First-principles data

1. NbRu2Si2Zr in Pm, monoclinic: revTPSS density of states within about 0.4 eV of the Fermi level 0.610 states/eV per atom
2. AuGa2 in I4/mcm: PBE volume 19 Å³ per atom [expt.: AuGa2 (Fm-3m): volume = 18.57 Å³/atom (diffraction)]